* BaRh2GeAs [I4mm]: PBEsol formation energy from the elements -0.81 eV per atom
* TaHfSi2P2 [P4mm]: PBEsol lowest zone-center optical phonon frequency (negative if imaginary) 99.56 cm⁻¹
* Zn2AgSc [F-43m]: MS2 formation energy from the elements -0.26 eV per atom
* HfZrCuZn [P4mm]: HSE06 D(E) averaged from about 0.2 eV below to about 0.2 eV above E_F 0.765 states/eV per atom, mean magnitude of the group velocity on the Fermi surface 2.947 10⁵ m/s
* MgY2Zn [Fm-3m]: optB86b-vdW calculated band gap 0.00 eV
* InAuTi4C2 [P-6m2]: AM05 atomic volume 14.1 Å³ per atom
* CaMg2Hg2 [I4/mmm], on the lattice of CaMg2Au2: r2SCAN mean nearest-neighbour (NN) spacing 2.841 Å, average distance from the Hg site to its 5 nearest neighbors 2.735 Å
* Mg2BaSeS2 [Immm], uniaxial ε_[001] = +3%, ε_⊥ = 0: HSE06 calculated direct band gap 2.753 eV
* In2Se5 [I4/m]: MS-PBEl CBM effective mass 0.25 m_e
* ZrGeO4 [I41/a]: r2SCAN (remark: without LO-TO splitting) ω_max(Γ) 794 cm⁻¹; vs measured: highest zone-centre phonon = 802 cm⁻¹ (powder, Raman spectroscopy)
* RhV8 [I4/mmm]: PET-OMat-S (machine-learned potential) lowest zone-center optical phonon frequency (negative if imaginary) 142.8 cm⁻¹
* arsenopyrite-type FeAsTe, [010] axis strained uniaxially by -2%: N12 ΔE vs. the undeformed cell 6.915 meV per atom, uniaxial stress (+ tensile, − compressive) -6.427 GPa